DFT results

trigonal Se in P3221, trigonal / DFT (LDA) / calculated smallest direct gap: 1.082 eV; vs lab value: smallest direct gap = 1.95 eV (at an unstated temperature)
Sr2HfTiO6 in Amm2 / MACE-MPA-0 (machine-learned potential) (remark: without LO-TO splitting) / top optical phonon: 778 cm-1
La2Y3LuO9 in Cm, monoclinic, (100) biaxial strain, ε = -3% / DFT (r2SCAN) / calculated band gap: 4.1 eV
trigonal SbI3, (0001) biaxial strain, ε = +1% / PBE+D3(BJ) (remark: without LO-TO splitting) / top optical phonon: 162 cm-1; vs lab value: unstrained SbI3 (R-3): highest zone-centre phonon = 177 cm⁻¹ (powder, Au mode, dispersed in Nujol, infrared absorption)
L12 LuAl3, (001) biaxial strain, ε = +2% / DFT (PBEsol) / density: 5.714 g/cm³ / mean distance to the nearest neighbour: 2.959 Å / shortest distance from Lu to its first shell of neighbours: 2.959 Å / longest distance from Lu to its first shell of neighbours: 3.004 Å / strain normal to the (001) plane: -1.040 %
Hf3Nb3Al2C4 in P3m1, trigonal / DFT (PBE) / density of states within about 0.4 eV of the Fermi level: 0.317 states/eV per atom
TaCo2 in I4/mmm, tetragonal, at 9 gigapascals / DFT (PBE) / net moment: 0.6 μB/atom
CdNiO2 in R-3m, rhombohedral / LDA (VWN)+U / largest spin moment on one atom: 1.755 μB
BiTeCl in P63mc, hexagonal / PET-OMAD-S+D3(BJ) (machine-learned potential) / volume: 30 Å³/atom
TiMoS4 in P-6m2, hexagonal, sheared by +0.75% between the [11-20] and [1-100] axes / r2SCAN+D3(BJ) (remark: doubtful) / density of states within about 0.2 eV of the Fermi level: 0.145 states/eV per atom
YScAlN3 in Imm2 / DFT (PBE) / volume: 12 Å³/atom
ordered PbTe0.5S0.5 in R-3m, rhombohedral / DFT (r2SCAN) / volume: 31 Å³/atom